Simulation summary

Q: What does TASK give for AlB$_3$N$_4$ in P-43m, #215 (uniaxial strain ε = -1.5% along [111])?
A: The calculated band gap E$_g$ is 4.6 eV.

Task: estimate the HSE06 result for sphalerite (ZnS).
Answer: calculated band gap E$_g$ 3.4 eV
As measured, it has a band gap of 3.6 eV (sphalerite).

Q: What does PBEsol give for LiScNiSi in F-43m?
A: The calculated band gap E$_g$ is 0.7 eV.

Task: estimate the TPSS result for CdZn$_4$S$_3$Te$_2$ in Imm2, #44.
Answer: calculated band gap E$_g$ 0.8 eV

Task: estimate the SCAN result for Mg$_4$Au$_4$Al$_3$Ga in P-43m, #215.
Answer: calculated band gap E$_g$ 0.0 eV

Q: What does ωB97X give for Sn$_2$O$_3$ in R-3, #148 (+2.4% (0001) biaxial strain, out-of-plane dimension fixed)?
A: The calculated band gap E$_g$ is 7.5 eV.

Task: estimate the HSE12s result for TaTiB$_4$ in Pmmm, #47 ((1,1) superlattice).
Answer: calculated band gap E$_g$ 0.0 eV

Task: estimate the PBEsol+U result for Ba$_2$AuO$_2$Br in R-3m, #166.
Answer: calculated band gap E$_g$ 2.5 eV

Task: estimate the HSE06 result for CuAu-ordered CuInS$_2$ in P-4m2, #115 (under biaxial strain of +0.5% in the (001) plane).
Answer: calculated band gap E$_g$ 1.2 eV
As measured, unstrained CuInS2 (chalcopyrite, I-42d) has a band gap of 1.53 eV.

Q: What does MS0 give for Zn$_2$SiGePAs$_3$ in P1, #1?
A: The calculated band gap E$_g$ is 1.2 eV.

Q: What does HISS+SOC give for KH$_2$N in Cm, #8?
A: The calculated band gap E$_g$ is 4.2 eV.

Q: What does HISS give for Cs$_2$KInBr$_4$ in P2/m, #10 (6 GPa)?
A: The calculated band gap E$_g$ is 3.2 eV.

Task: estimate the HISS+SOC result for stannite Cu$_2$CdGeS$_4$.
Answer: calculated band gap E$_g$ 2.1 eV
In experiments on Cu2CdGeS4 (Pmn21), the band gap is 2.04 eV (powder, external quantum efficiency edge).

Q: What does HISS give for ZrRu$_3$Si$_2$ in P6/mmm, #191?
A: The calculated band gap E$_g$ is 0.0 eV.

Task: estimate the HSEsol+SOC result for TaMoRuPt in Ama2, #40.
Answer: calculated band gap E$_g$ 0.0 eV

Q: What does evGW0@PBEsol give for RbAuS in Cmcm (on the lattice of KAuS)?
A: The calculated band gap E$_g$ is 3.2 eV.

Task: estimate the PBEsol result for Bi$_2$O$_2$Te in I4/mmm, #139 (uniaxial strain ε = +3% along [001]).
Answer: calculated band gap E$_g$ 0.0 eV

Task: estimate the WC result for Ru2CuAl in P4/mmm (on the lattice of Pt2CuAl).
Answer: calculated band gap E$_g$ 0.0 eV

Q: What does HISS+SOC give for CdBeZn$_2$S$_4$ in P3m1, #156?
A: The calculated band gap E$_g$ is 3.4 eV.

Task: estimate the HLE17 result for KMg4SbBi2 in P4/mmm.
Answer: calculated band gap E$_g$ 1.2 eV

Q: What does B1WC give for Cs$_2$KCo$_3$Se$_6$ in C2/m, #12 (under biaxial strain of -2.4% in the (100) plane)?
A: The calculated band gap E$_g$ is 1.5 eV.

Task: estimate the HSE06+D3 result for ClF in P2$_1$/c, #14 (4.5 GPa).
Answer: calculated band gap E$_g$ 3.8 eV

Q: What does LDA give for BeHg$_2$O$_3$ in Imm2, #44?
A: The calculated band gap E$_g$ is 0.0 eV.

Q: What does HSE06 give for Hf$_2$PbC MAX phase (under biaxial strain of +1.5% in the (0001) plane)?
A: The calculated band gap E$_g$ is 0.0 eV.